DFT results

MS-B86bl gives tetragonal Nb-Pd-Pt compound NbPd2Pt in P4/mmm a heat of formation of -0.45 eV per atom. In the lab, NaBeAs (P63/mmc) shows a volume of 18.85 Å³/atom (diffraction). HSE06 hybrid DFT predicts that hexagonal sodium beryllium arsenide NaBeAs in P63/mmc has an average volume per atom of 18.7 Å³/atom. r2SCAN meta-GGA gives monoclinic BaAgSi2P3 in P21/m an average volume per atom of 23.3 Å³/atom. HSE06 hybrid DFT predicts that hexagonal Zr-Pd-Sn compound ZrPdSn in P63mc has a DOS within ~0.2 eV of EF of 0.211 states/eV per atom. r2SCAN meta-GGA gives tetragonal sodium scandium chloride Na2ScCl5 in P4/mmm (remark: doubtful) an electron effective mass of 2.91 mₑ. DFT-LDA gives cubic lithium silver telluride LiAgTe in F-43m an average volume per atom of 21.2 Å³/atom. DFT (PBEsol) gives tetragonal gold nickel phosphide AuNiP in P4/nmm (remark: without LO-TO splitting) a highest-frequency Γ mode without LO–TO splitting of 344 cm^-1. QSGW predicts that trigonal Ge2Si in P3m1 has a calculated electronic band gap of 0.99 eV. MS2 gives cubic chromium germanide Cr3Ge in Pm-3n (-3% equibiaxial strain in (001)) a DOS within ~0.2 eV of EF of 0.698 states/eV per atom, a ΔE vs. the undeformed cell of 38.89 meV/atom and a mean in-plane stress σ∥ (positive = tensile) of -18.91 GPa. r2SCAN meta-GGA predicts that LaAlPAs in Cm has a hole effective mass (harmonic mean over directions) of 0.643 mₑ. DFT (PBEsol) gives tetragonal CuAgHgSnS4 in I-4 (+2.25% equibiaxial strain in (001)) a ΔE vs. the undeformed cell of 3.817 meV/atom and a mean in-plane stress σ∥ (positive = tensile) of 1.220 GPa. DFT-LDA gives orthorhombic cesium rubidium telluride CsRbTe2 in Pmc21 (remark: doubtful: it relaxed to a cell whose proportions differ from the given one's by over 8%) a hole effective mass (harmonic mean over directions) of 0.456 mₑ, a Voigt–Reuss–Hill shear modulus of 7.74 GPa, an isotropic Young's modulus in the Voigt–Reuss–Hill (VRH) scheme of 20.61 GPa, a highest Γ-point phonon frequency of the simulation cell of 117.2 cm^-1, an excess enthalpy over a mechanical mixture of Pbam CsTe and Pbam RbTe of 3.829 meV/atom and a νH of 0.332. HSE06 hybrid DFT gives H4NF in P-43m (+3% shear strain between [110] and [001]) a calculated minimum direct band gap of 8.566 eV, a ΔE vs. the undeformed cell of 0.214 meV/atom and a τ of 0.393 GPa. HSE06 hybrid DFT predicts that triclinic InGaAl2AsPSb2 in P1 has a heat of formation of -0.34 eV per atom. HISS predicts that W3V in Fm-3m has a DOS within ~0.4 eV of EF of 0.329 states/eV per atom. revTPSS gives tetragonal Ba-Ca compound Ba5Ca in P4/mmm a DOS within ~0.4 eV of EF of 1.555 states/eV per atom.